Calculated properties

NbMoGaC [#164]
functional: r2SCAN
total magnetic moment per atom: 0.00 μ_B/atom

Y2Cr2O7 [#88]
functional: r²SCAN+U
total magnetic moment per atom: 0.36 μ_B/atom

Y5SeS5 [#12]
functional: r2SCAN
total magnetic moment per atom: 0.00 μ_B/atom

ZrSnSe4 [#44]
functional: r2SCAN
total magnetic moment per atom: 0.00 μ_B/atom

Gd2Os [#139]
functional: r²SCAN+rVV10
total magnetic moment per atom: 0.00 μ_B/atom

BaSrZn [#129]
functional: vdW-DF-cx
total magnetic moment per atom: 0.00 μ_B/atom

Lu2Mn2O7 [#227]
functional: r²SCAN+U
total magnetic moment per atom: 0.55 μ_B/atom
experiment: saturation moment per atom = 0.4727 μB (powder, 5 K, magnetization versus field)

KIn2Sb2 [#194]
functional: r²SCAN+rVV10
total magnetic moment per atom: 0.00 μ_B/atom

CuNbTe2 [P21/m]
functional: rev-vdW-DF2
total magnetic moment per atom: 0.00 μ_B/atom

Al23B50 [P-1]
functional: r2SCAN
total magnetic moment per atom: 0.00 μ_B/atom

Y3IrGa3 [Cmcm]
functional: r2SCAN
remark: the magnetic order is undecided
total magnetic moment per atom: 0.06 μ_B/atom

Nb2Te2Se [C2/m]
functional: LDA
total magnetic moment per atom: 0.00 μ_B/atom

AuScS2 [#166]
functional: r2SCAN
total magnetic moment per atom: 0.00 μ_B/atom

Ca3InN3 [#176]
functional: HSE06
total magnetic moment per atom: 0.00 μ_B/atom

AgTe2 [Pa-3]
functional: r2SCAN
total magnetic moment per atom: 0.00 μ_B/atom

Zr5As2Te4 [#166]
functional: r2SCAN
total magnetic moment per atom: 0.00 μ_B/atom

monoclinic PdSe2
functional: HSE06
total magnetic moment per atom: 0.00 μ_B/atom

Dy3Co2Ge4 [#12]
functional: r2SCAN
remark: 4f moments left out
total magnetic moment per atom: 0.00 μ_B/atom

CsSnS3 [#2]
functional: rev-vdW-DF2
total magnetic moment per atom: 0.00 μ_B/atom

IrBi2 [#14]
functional: r²SCAN+rVV10
total magnetic moment per atom: 0.00 μ_B/atom

KFeF4 [Cmcm]
functional: r²SCAN+U
total magnetic moment per atom: 0.00 μ_B/atom

KClO4 [Pnma]
functional: r2SCAN
total magnetic moment per atom: 0.00 μ_B/atom

MnOsGe [#12]
functional: r2SCAN
total magnetic moment per atom: 0.00 μ_B/atom

Ac3S4 [#65]
functional: r2SCAN
total magnetic moment per atom: 0.00 μ_B/atom